{"compound": "orthorhombic Zr2PdSi2", "space_group": "Immm, No. 71", "method": "r2SCAN meta-GGA", "length of lattice vector a [Å]": 3.809, "cell length b [Å]": 5.405, "c lattice constant [Å]": 8.250}
{"compound": "tetragonal HfVAl2", "space_group": "P4/mmm, No. 123", "method": "r2SCAN meta-GGA", "length of lattice vector a [Å]": 3.971, "c lattice constant [Å]": 4.153}
{"compound": "Ti2Sn", "space_group": "P63/mmc", "system": "Lu substituting for Ti (11-fold site), 1 in 24", "method": "r2SCAN meta-GGA", "length of lattice vector a [Å]": 4.754, "c lattice constant [Å]": 5.652, "mean dopant–neighbour distance over the 11 closest atoms [Å]": 3.010, "relative change in volume per atom [%]": 1.630}
{"compound": "minium (Pb3O4)", "lab value": "a = 8.815, c = 6.565 Å (minium, 298 K, X-ray diffraction)", "method": "HSE06 hybrid DFT", "length of lattice vector a [Å]": 8.945, "c lattice constant [Å]": 6.609}
{"compound": "rocksalt ScSe", "system": "Cl_Se defect, substituted fraction x = 1/16", "method": "r2SCAN meta-GGA", "length of lattice vector a [Å]": 5.464, "mean dopant–neighbour distance over the 6 closest atoms [Å]": 2.905, "relative change in volume per atom [%]": 0.153}
{"compound": "orthorhombic BaTa6O16", "space_group": "Amm2, No. 38", "method": "r2SCAN meta-GGA", "length of lattice vector a [Å]": 3.881, "cell length b [Å]": 10.28, "c lattice constant [Å]": 15.13}
{"compound": "1T-HfSe2", "space_group": "P-3m1, No. 164", "system": "In_Hf defect, x_In = 11.1%", "method": "r2SCAN+D3(BJ)", "length of lattice vector a [Å]": 3.766, "c lattice constant [Å]": 6.146, "mean dopant–neighbour distance over the 6 closest atoms [Å]": 2.747, "relative change in volume per atom [%]": -0.207}
{"compound": "tetragonal Ag3Hg2In3Te8", "space_group": "P-4, No. 81", "method": "r2SCAN meta-GGA", "length of lattice vector a [Å]": 6.531, "c lattice constant [Å]": 12.91, "ρ_calc [g/cm3]": 6.301, "average distance from each atom to its closest neighbor [Å]": 2.805, "mean bond length at the Te site for 4-fold coordination [Å]": 2.818}
{"compound": "Ba2Au5Ag5", "space_group": "Pmmm", "system": "Cs substituting for Ba (next to 12 Ag and 6 Au), 25% Cs", "method": "r2SCAN meta-GGA", "length of lattice vector a [Å]": 4.542, "cell length b [Å]": 5.815, "c lattice constant [Å]": 10.30, "mean dopant–neighbour distance over the 18 closest atoms [Å]": 3.640, "relative change in volume per atom [%]": 1.090}
{"compound": "SrCuBiSe3", "space_group": "P21/m", "method": "HSE06 hybrid DFT", "length of lattice vector a [Å]": 8.749, "cell length b [Å]": 4.136, "c lattice constant [Å]": 9.030, "ρ_calc [g/cm3]": 6.217, "average distance from each atom to its closest neighbor [Å]": 2.760, "β (conventional cell) [deg]": 102.6}
{"compound": "SrNiCuZn", "space_group": "R3m", "system": "Pt substituting for Ni, 1 in 8", "method": "r2SCAN meta-GGA", "length of lattice vector a [Å]": 4.207, "c lattice constant [Å]": 15.72, "mean dopant–neighbour distance over the 6 closest atoms [Å]": 2.560, "relative change in volume per atom [%]": 1.095}
{"compound": "NbW4S5Se5", "system": "ultrathin sheet", "method": "r2SCAN meta-GGA", "length of lattice vector a [Å]": 3.288, "cell length b [Å]": 28.47, "vertical distance between the top and bottom atoms [Å]": 3.605}
{"compound": "tetragonal ordered Hg0.5Zn0.5S", "space_group": "P-4m2, No. 115", "system": "Ga_Hg defect, substituted fraction x = 1/8", "method": "r2SCAN meta-GGA", "length of lattice vector a [Å]": 3.972, "c lattice constant [Å]": 5.701, "mean dopant–neighbour distance over the 4 closest atoms [Å]": 2.325, "relative change in volume per atom [%]": -0.325}
{"compound": "monoclinic ordered SnSi2.5Ge1.5C2", "space_group": "Cm, No. 8", "method": "DFT (PBEsol)", "length of lattice vector a [Å]": 11.83, "cell length b [Å]": 3.434, "c lattice constant [Å]": 10.90, "β (conventional cell) [deg]": 95.76}
{"compound": "monoclinic ordered Hf0.6Ti0.4SSe", "space_group": "Cm, No. 8", "method": "r2SCAN+rVV10", "length of lattice vector a [Å]": 13.73, "cell length b [Å]": 3.616, "c lattice constant [Å]": 13.81, "ρ_calc [g/cm3]": 5.749, "average distance from each atom to its closest neighbor [Å]": 2.512, "β (conventional cell) [deg]": 91.75}
{"compound": "monoclinic Na2ScCrSe4", "space_group": "P2/m, No. 10", "method": "r2SCAN meta-GGA", "length of lattice vector a [Å]": 6.635, "cell length b [Å]": 3.846, "c lattice constant [Å]": 7.210}
{"compound": "monoclinic TiHf5NbC7", "space_group": "Cm, No. 8", "method": "r2SCAN meta-GGA", "length of lattice vector a [Å]": 5.609, "cell length b [Å]": 3.239, "c lattice constant [Å]": 18.55}
{"compound": "α-SrCN2", "space_group": "Pnma, No. 62", "system": "Se_N defect (site 1 of 2), substituted fraction x = 1/16", "method": "HSE06 hybrid DFT", "length of lattice vector a [Å]": 12.81, "cell length b [Å]": 4.016, "c lattice constant [Å]": 5.441, "average distance from the dopant site to its nearest neighbor [Å]": 1.961, "relative change in volume per atom [%]": 4.288}
{"compound": "cubic Rh2CuSi", "space_group": "Fm-3m, No. 225", "system": "Ni_Cu defect, substituted fraction x = 1/8", "method": "r2SCAN meta-GGA", "length of lattice vector a [Å]": 5.839, "mean dopant–neighbour distance over the 8 closest atoms [Å]": 2.507, "relative change in volume per atom [%]": -0.042}
{"compound": "SrBiO3", "space_group": "R3", "method": "r2SCAN meta-GGA", "length of lattice vector a [Å]": 6.012, "c lattice constant [Å]": 15.83}
{"compound": "cubic MoZn3", "space_group": "Pm-3m, No. 221", "method": "r2SCAN meta-GGA", "length of lattice vector a [Å]": 3.826, "ρ_calc [g/cm3]": 8.663, "average distance from each atom to its closest neighbor [Å]": 2.705, "shortest interatomic distance d_min [Å]": 2.705}
{"compound": "rhombohedral Ti3Mo3Al2", "space_group": "R32, No. 155", "method": "r2SCAN meta-GGA", "length of lattice vector a [Å]": 7.102, "c lattice constant [Å]": 8.624, "ρ_calc [g/cm3]": 6.419, "average distance from each atom to its closest neighbor [Å]": 2.565, "shortest interatomic distance d_min [Å]": 2.506}
{"compound": "monoclinic CsAgPSe3", "space_group": "P21/c, No. 14", "lab value": "a = 6.807, b = 12.517 Å (single crystal, 296 K, single-crystal X-ray diffraction, on the paper's own axes)", "method": "r2SCAN meta-GGA", "length of lattice vector a [Å]": 6.866, "cell length b [Å]": 12.67, "c lattice constant [Å]": 10.44}
{"compound": "Ag2CuAl", "space_group": "P4mm", "system": "Ga substituting for Al, 1 in 8", "method": "r2SCAN meta-GGA", "length of lattice vector a [Å]": 2.983, "c lattice constant [Å]": 6.804, "mean dopant–neighbour distance over the 13 closest atoms [Å]": 2.777, "relative change in volume per atom [%]": 0.123}